## MgSn2ZnO4 in P4/nmm
PBE+D3(BJ) results
hole mass (harmonic mean over directions): 0.738 m_e

## Ga2InLuO6 in P-3m1, lattice fixed to that of ScInGa2O6
DFT-PBEsol results
remark: doubtful
hole mass (harmonic mean over directions): 2.573 m_e

## Na2O in Fm-3m, +4.5% shear strain between [001] and [110]
DFT-PBEsol results
remark: doubtful
hole mass (harmonic mean over directions): 1.298 m_e

## GeSiO4 in P21/c, +0.5% [010] uniaxial strain
DFT-PBEsol results
hole mass (harmonic mean over directions): 1.278 m_e
energy relative to the unstrained cell: 0.150 meV/atom
uniaxial stress, positive in tension: 1.223 GPa

## Cd2Mg3O5 in I4/mmm, ε_biax = -1.2% in the (100) plane
vdW-DF-cx results
remark: doubtful
hole mass (harmonic mean over directions): 0.694 m_e

## reidite (ZrSiO4) in I41/a
DFT-PBEsol results
remark: doubtful
hole mass (harmonic mean over directions): 1.465 m_e

## Al2PAs in Cm
PW91 results
hole mass (harmonic mean over directions): 0.293 m_e

## SnTiPbSrO6 in Pmmm
DFT (r2SCAN) results
hole mass (harmonic mean over directions): 0.605 m_e

## 6R-PbI2 in R-3m
DFT (LDA) results
hole mass (harmonic mean over directions): 0.802 m_e

## 2H-WSe2
PBE+D3(BJ) results
hole mass (harmonic mean over directions): 0.830 m_e
expt.: WSe2 (2H (Bernal-stacked) bilayer, P63/mmc): hole mass = 0.38 m_e (few layers, 2 layers, scanning SET compressibility)

## Al2Sc5N7 in C2/m
LAK results
hole mass (harmonic mean over directions): 0.421 m_e

## zabuyelite (Li2CO3)
DFT-PBEsol results
remark: doubtful
hole mass (harmonic mean over directions): 5.251 m_e